Simulation summary

Within r2SCAN, Dy2CoIrO6 in P21/c is found to have a density of 10.27 g/cm³. Within r2SCAN, Rh3CdInPb in P3m1 is found to have a magnetic moment of 0.00 μB/atom. orthorhombic BiIO₂Sr in Cmcm was studied in PBE, where its density equals 6.30 g/cm³, its energy above competing phases equals -115 meV/atom and its cohesive energy equals 4.17 eV/atom. Within r2SCAN+U, Co3O2(BO3) in Pbam is found to have a largest atomic moment of 2.57 μB, a magnetisation of 0.42 T and a lead of parallel spins over the best other order of -19 meV per magnetic atom. Experimentally, Co3O2(BO3) (Pbam) has an ordered moment of 3.8 μB (for Co, the largest of four cobalt sites, at a low temperature, by neutron diffraction). Within r2SCAN, cubic Ga₄Li₃Ni₄Zn₅ in P-43m is found to have a formation energy of -0.28 eV/atom. tetragonal copper dichloride in I4₁/a was studied in r2SCAN+rVV10, where its largest atomic moment equals 0.58 μB, its magnetisation equals 0.19 T and its lead of parallel spins over the best other order equals 4 meV per magnetic atom. Measurements on CuCl2 (monoclinic layered, C2/m) find an ordered moment of 0.5 μB (for Cu, 2 K, neutron powder diffraction). Within r2SCAN+U, tetragonal BaCaO₄V in P4/nmm is found to have a largest atomic moment of 0.75 μB, a magnetisation of 0.00 T and a lead of parallel spins over the best other order of -61 meV per magnetic atom. Within r2SCAN, tetragonal CdSnTe₄Tl₂ in I-42m is found to have a density of 7.02 g/cm³, an energy above competing phases of -8 meV/atom and a cohesive energy of 2.59 eV/atom. monoclinic BiCrF₈ in C2/c was studied in r2SCAN+U, where its density equals 4.00 g/cm³ and its energy above competing phases equals 68 meV/atom. Within r2SCAN, monoclinic GdGeRe₄Si in P2/m is found to have a formation energy of -0.38 eV/atom. orthorhombic silver copper selenide in Cmcm was studied in HSE06, where its calculated band gap equals 0.68 eV. Within HSE06, triclinic Na₃O₅SrTa in P-1 is found to have a calculated band gap of 5.71 eV.